DFT results

Zr3C2N (space group P-3m1) | HSE06 (remark: without LO-TO splitting) | highest Γ-point phonon frequency 648 cm⁻¹
Ti8Mo2NiPt (space group I4/mmm), +0.75% biaxial strain in the (100) plane | PET-OMAD-S (machine-learned potential) | softest optical mode frequency at q = 0 (negative if unstable) 17.88 cm⁻¹
SbAsN6 (space group R3), +1% uniaxial strain along [11-20] | PBEsol (remark: without LO-TO splitting) | highest Γ-point phonon frequency 913 cm⁻¹
Ba2MgIn3 (space group Cm), at 0.5 GPa | r2SCAN | softest optical mode frequency at q = 0 (negative if unstable) 57.68 cm⁻¹
distrontium stannate (space group Cmce), -1% biaxial strain in the (100) plane | PBEsol | softest optical mode frequency at q = 0 (negative if unstable) -30.07 cm⁻¹
K2NaTa3O9 (space group P-3m1) | MACE-MPA-0+D3(BJ) (machine-learned potential) | B_0 185 GPa
orthorhombic caesium lead bromide | LDA | volume per atom 34 A^3/atom [measured: volume = 39.66 Å³/atom (293 K, diffraction)]
VNO (space group I41md) | PET-OMAD-S (machine-learned potential) | volume per atom 11 A^3/atom
scandium orthoarsenate (space group P2/c) | SevenNet-l3i5+D3(BJ) (machine-learned potential) | formation energy -2.3 eV per atom
FeCo4Ni (space group P3m1) | r2SCAN | volume per atom 11 A^3/atom
Y2RuPdZn (space group Imm2) | r2SCAN | formation energy -0.6 eV per atom
ZnN6 (space group P21/c), -1% biaxial strain in the (001) plane | HSE06+D3(BJ) | computed minimum direct band gap 5.334 eV
V2MoO8 (space group Cmm2), -1% uniaxial strain along [100] | PBEsol | softest optical mode frequency at q = 0 (negative if unstable) -86.09 cm⁻¹ | direction-averaged optical dielectric constant 6.323 | n_avg (long-wavelength limit, mean over directions) 2.514
NaPtPS4 (space group I4/mcm) | PBEsol | hole effective mass (harmonic mean over directions) 1.359 m₀ | Hill shear modulus 13.33 GPa | VRH Young's modulus 33.66 GPa | single-crystal elastic constant C11 24.12 GPa | single-crystal elastic constant C12 11.87 GPa | single-crystal elastic constant C13 8.97 GPa
CuAuZnSiSe4 (space group I-4) | PBEsol (remark: doubtful: the gap is so narrow that the bands may be inverted) | hole effective mass (harmonic mean over directions) 0.092 m₀
IrNiSi2 (space group Pmc21) | r²SCAN+SOC | volume per atom 13 A^3/atom
tungsten digermanide (space group I4/mmm) | r2SCAN (remark: without LO-TO splitting) | highest Γ-point phonon frequency 271 cm⁻¹
K5AuCl4 (space group C2/m) | r2SCAN | electron effective mass m* 0.85 m₀
Ga8P4As3Sb (space group P3m1) | PBEsol | single-crystal elastic constant C44 34.52 GPa | Poisson's ratio (Voigt–Reuss–Hill average) 0.250 | Vickers hardness predicted by an empirical model 6.499 GPa | longitudinal wave velocity of the polycrystalline aggregate 5.165 km s⁻¹ | isotropic aggregate V_S 2.981 km s⁻¹ | Debye temperature from elastic constants 351.5 K
LaAu2Ag2 (space group I4/mmm) | PET-OMat-S (machine-learned potential) (remark: without LO-TO splitting) | highest Γ-point phonon frequency 141 cm⁻¹
In5AlP4As2 (space group P3m1) | GFN1-xTB (tight binding) | single-crystal elastic constant C44 16.62 GPa | Poisson's ratio (Voigt–Reuss–Hill average) 0.346 | Vickers hardness predicted by an empirical model 3.297 GPa | longitudinal wave velocity of the polycrystalline aggregate 4.453 km s⁻¹ | isotropic aggregate V_S 2.158 km s⁻¹ | Debye temperature from elastic constants 244.3 K
KMg4P3 (space group R-3m) | PET-MAD-S 1.6 (machine-learned potential) | B_0 39 GPa
AuNiSb2 (space group P-3m1) | PBEsol | single-crystal elastic constant C13 78.05 GPa | single-crystal elastic constant C33 177.3 GPa | single-crystal elastic constant C44 27.80 GPa | direction-averaged Drude plasma frequency 6.131 eV | free-carrier plasma energy in the ab plane 6.559 eV | ħω_p,c 5.169 eV
Ti5Ni3 (space group P4/mmm) | MACE-MPA-0 (machine-learned potential) | B_0 136 GPa
HfRh2Co (space group P4/mmm) | PBEsol (remark: without LO-TO splitting) | highest Γ-point phonon frequency 227 cm⁻¹
Ag4Al (space group Immm), at 5 GPa | HSE06 | computed band-gap energy 0.0 eV
Li3Ag2AuF6 (space group C2/m) | r²SCAN+D3(BJ)-ATM | formation energy -2.1 eV per atom
Au2ZnSiS2Te2 (space group C2) | PBEsol (remark: without LO-TO splitting) | highest Γ-point phonon frequency 528 cm⁻¹
Al2BP3 (space group Imm2), +2.25% biaxial strain in the (001) plane | r2SCAN | volume per atom 18 A^3/atom
MgHg3O4 (space group Cmmm) | PBEsol | density of states within about 0.2 eV of the Fermi energy 0.129 states/eV per atom
InN (space group F-43m), -4.5% biaxial strain in the (110) plane | PBEsol+D3(BJ) | strain energy 47.09 meV per atom | average in-plane normal stress (+ tensile, − compressive) -10.57 GPa
InBiO4 (space group Cmcm) | DD-PBE0 | computed minimum direct band gap 1.882 eV